First-principles data

| Compound | Space group | Functional | Remark | ε(0) | expt. |
|---|---|---|---|---|---|
| LiBa4Ta3O12 | P63mc | B3LYP | - | 47.5 | LiBa4Ta3O12 (8H): static permittivity 28 (polycrystal, 298 K) |
| BaTi$_5$O$_{11}$ | P2$_1$/c | revPBE | - | 82.9 | static permittivity 42 (monoclinic, ceramic, microwave frequency) |
| orthorhombic perovskite NdScO$_3$ | - | RPBE | - | 30.4 | static permittivity 24.6 (capacitance at room temperature) |
| rocksalt AgCl | - | HSEsol | - | 11.7 | static permittivity 12.3 (at 2 MHz) |
| alpha-CsCl | - | PBE+D3 | - | 8.4 | static permittivity 7.2 (table mostly at 300 K) |
| Bi2O2Se | I4/mmm | HSE06+D3 | - | 129.0 | static permittivity 150 (along c) |
| zincblende SiC | - | revPBE | - | 10.4 | static permittivity 9.7 (3C, 298 K) |
| Sr(N$_3$)$_2$ | Fddd | r²SCANh | - | 6.1 | static permittivity 8.3 |
| BaTm$_2$ZnO$_5$ | Pnma | r²SCAN+D3 | - | 17.5 | static permittivity 16.1 (at 9.9 GHz) |
| β-Ag$_2$Te | - | BLYP | it relaxed far from the starting structure | 3.4 | - |
| Sr5Nb4O15 | P-3c1 | DFT (r2SCAN) | - | 64.6 | static permittivity 40 (polycrystal, 93% dense, microwave resonator) |
| corundum-type Co$_4$Nb$_2$O$_9$ | - | r²SCAN+U, with HSE06's ε∞ | - | 18.1 | static permittivity 11 (ceramic, at microwave frequency) |
| zinc-blende AlP | F-43m | DFT (r2SCAN) | - | 9.4 | static permittivity 9.8 (300 K) |
| 6H-perovskite Ba$_3$MgSb$_2$O$_9$ | - | DFT (LDA) | - | 18.9 | static permittivity 21.5 (ceramic, at 5.1 GHz) |
| rock-salt CaSe | Fm-3m | PBE+D3 | - | 11.6 | static permittivity 7.8 |
| CaNb2O6 | Pbcn | B3LYP | - | 19.5 | static permittivity 22.8 (298 K, component 11, at 5-500 kHz) |